Simulation summary

C6H4BBrO2 in #15 ((001)-plane biaxial strain: -2.25%, cell clamped out of plane) was studied in TASK, where its conduction-band effective mass equals 2.16 mₑ. In2Al2NAs3 in #38 (shear strain of +2.25% between the [100] and [001] directions) was studied in HSE06, where its calculated electronic band gap equals 0.0 eV. InSeO3H in #2 was studied in r²SCAN, where its lattice parameter a equals 3.791 Å, its b-axis lattice constant equals 6.603 Å, its c equals 6.646 Å, its volumetric mass density equals 5.005 g/cm^3 and its mean nearest-neighbour (NN) spacing equals 1.752 Å. Within PBEsol, BeAg2GeSe4 in #5 is found to have a V/N of 22 Å^3/atom. Within r²SCAN, Mg6SSeTe4 in #156 is found to have a V/N of 30 Å^3/atom. Pb3ZrTiRuO9 in #38 (ε_biax = +1.2% in the (100) plane) was studied in r²SCAN, where its V/N equals 13 Å^3/atom. MgHg2Zn3S6 in #25 (external pressure of 2 GPa) was studied in r²SCAN, where its V/N equals 21 Å^3/atom. Hg3Zn4Te7 in #160 (ε_biax = -1.5% in the (0001) plane) was studied in MACE-MPA-0 (machine-learned potential), where its energy difference ΔE with respect to the unstrained lattice equals 3.774 meV atom⁻¹ and its average in-plane stress (σxx + σyy)/2 (tensile > 0) equals -1.256 GPa. Within PET-OMat-S (machine-learned potential), ZrIr2Co in #123 is found to have an E_f of -0.6 eV/atom. MgPbSnTe3 in #156 ([0001] axis strained uniaxially by +1.5%) was studied in PET-OMat-S (machine-learned potential), where its energy difference ΔE with respect to the unstrained lattice equals 0.856 meV atom⁻¹ and its uniaxial stress (tension positive) equals 0.577 GPa. C26H12S8 in P-1 was studied in rVV10 (remark: doubtful), where its directionally averaged hole effective mass (harmonic mean) equals 1.125 mₑ. Within HSE06, NaLi2Y3S6 in #12 is found to have a lowest optical phonon frequency at Γ (imaginary shown as negative) of 85.54 cm-1. TiZrN2 in P-6m2 was studied in PBEsol+SOC, where its electronic density of states near the Fermi level (within about 0.2 eV) equals 0.287 states/eV per atom and its mean Fermi speed equals 4.166 10⁵ m/s. Within r²SCAN, potassium tantalate in #221 (Pm-3m starting model) is found to have a calculated minimum direct band gap of 3.238 eV. Experimentally, it has a smallest direct gap of 4.15 eV (295 K, spectroscopic ellipsometry). Within r2SCAN+rVV10, rock-salt rubidium hydride in #225 is found to have a Hill-averaged shear modulus GH of 8.98 GPa, a Young's modulus (Voigt–Reuss–Hill average) of 21.86 GPa, a single-crystal elastic constant C11 of 30.92 GPa, a single-crystal elastic constant C12 of 3.92 GPa and a single-crystal elastic constant C44 of 6.79 GPa. Nb4AlGa in #65 was studied in PBEsol, where its electronic density of states near the Fermi level (within about 0.2 eV) equals 1.010 states/eV per atom.